crystal, symmetry, case, experimental value, theory, calculated bandgap [eV]
strontium aluminum bismuth oxide Sr2AlBiO6, "Fm-3m, No. 225", under an applied pressure of 6 GPa, -, DFT (PBE), 0.7
Cs2SnI6, Fm-3m, -2% biaxial strain in the (001) plane, -, DFT (r2SCAN), 0.3
CdSnO3, C2/m, -, CdSnO3 (Pnma): optical gap 3.0 eV (at an unstated temperature), HSE06@PBE, 2.2
indium gallium aluminum nitride In2GaAlN4, "P3m1, No. 156", [0001] axis strained uniaxially by +2.4%, -, GLLB-SC, 1.0
cubic SrF2, Fm-3m, at 6 GPa, -, DFT (r2SCAN), 7.9
tin oxide SnO, "P4/nmm, No. 129", with the lattice vectors of PbO, "unstrained SnO (P4/nmm): band gap 0.7 eV (indirect, approximate)", hybrid DFT (HSE06), 1.6
YTaO4, P-4m2, at 6 GPa, YTaO4 (phase not stated) at ambient pressure: optical gap 5.1 eV (absorbance spectrum), DFT (PBEsol), 2.4
MoSTe, -, sheet, -, hybrid DFT (HSE06), 1.7
bismuth iodide BiI3, "P-31m, No. 162", -, BiI3 (R-3): band gap 1.69 eV (optical absorption), HSE06@PBE, 2.8
BiSbSeTe2, "P2_1/m, No. 11", -, -, PBE+D3, 0.0
AlInSe2Te, R3m, -, -, vdW-DF-C09, 0.0
cubic CrKRb2F6, -, -, -, DFT-LDA, 2.3
intermetallic LaPdGa6, "P4/mmm, No. 123", -, -, PBE+rVV10L, 0.0
Ta4SeP, -, sheet, -, DFT (PBEsol), 0.0
lutetium ruthenium silicide Lu2Ru3Si5, "Ibam, No. 72", -, -, hybrid DFT (HSE06), 0.0
double perovskite Cs2AgAsCl6, Fm-3m, -1.2% uniaxial strain along [001], -, HSE06@PBE, 2.2